First-principles data

* orthorhombic W6Ta (Fmmm): EAM (force field) arithmetic mean of the Voigt and Reuss shear moduli 140.4 GPa, Hill Young's modulus EH 362.7 GPa
* tetragonal RuHfSr2O6 (P4/mbm), -2% biaxial strain in the (001) plane: r2SCAN electronic DOS in a window of about ±0.4 eV centered on the Fermi energy 0.334 states/eV per atom, energy relative to the unstrained structure 12.26 meV atom⁻¹, mean in-plane normal stress in the tension-positive convention -7.875 GPa
* hexagonal HfB2 (hafnium diboride) (P6/mmm), on the lattice of AlB2: r2SCAN bulk elastic modulus 463 GPa; vs experiment: unstrained HfB2 (P6/mmm): bulk modulus 222 GPa
* tetragonal CoLi6O4 (P42/nmc): PBEsol+U conduction-band effective mass 1.52 m_e
* Ga2TeSe (R3m), -2.25% biaxial strain in the (0001) plane, other dimensions held: MACE-MPA-0+D3(BJ) (machine-learned potential) (remark: without LO-TO splitting) highest optical phonon frequency at Γ 278 cm^-1
* Pb2ZrTiO6 (P4mm): PBEsol lattice parameter along the a axis 5.634 angstrom, cell parameter along the c axis 4.264 angstrom, crystallographic density Dx 7.968 g/cm³, average nearest-neighbour interatomic distance 2.038 angstrom
* β-silicon nitride (P63/m), -1% biaxial strain in the (0001) plane: HSE06@PBE calculated lowest direct band-gap energy E_dir 5.944 eV; vs experiment: unstrained Si3N4 (c (cubic), Fd-3m): band gap 4.8 eV
* tetragonal Co8W3Ti (P-4m2): PET-OMat-S (machine-learned potential) formation energy -0.06 eV per atom
* defect chalcopyrite mercury thiogallate, +1% biaxial strain in the (001) plane: PBEsol energy relative to the unstrained structure 0.539 meV atom⁻¹, mean in-plane normal stress in the tension-positive convention 0.461 GPa
* orthorhombic MnCrS4 (Cmmm): PET-OMat-S (machine-learned potential) (remark: not the ground state; without LO-TO splitting) highest optical phonon frequency at Γ 341 cm^-1
* osbornite (titanium mononitride), +0.75% biaxial strain in the (001) plane: PBEsol mean atomic volume 9.4 Å³ per atom; vs experiment: unstrained TiN (Fm-3m): volume 9.51 Å³/atom (diffraction)
* zincblende gallium(III) phosphide: PBEsol crystallographic density Dx 4.157 g/cm³, average nearest-neighbour interatomic distance 2.355 angstrom, lattice parameter along the a axis 5.439 angstrom, mean bond length between the P site and its 4 nearest neighbours 2.355 angstrom; vs experiment: density 4130 kg/m³ (cubic -43m), a = 5.451 Å (zincblende, 300 K)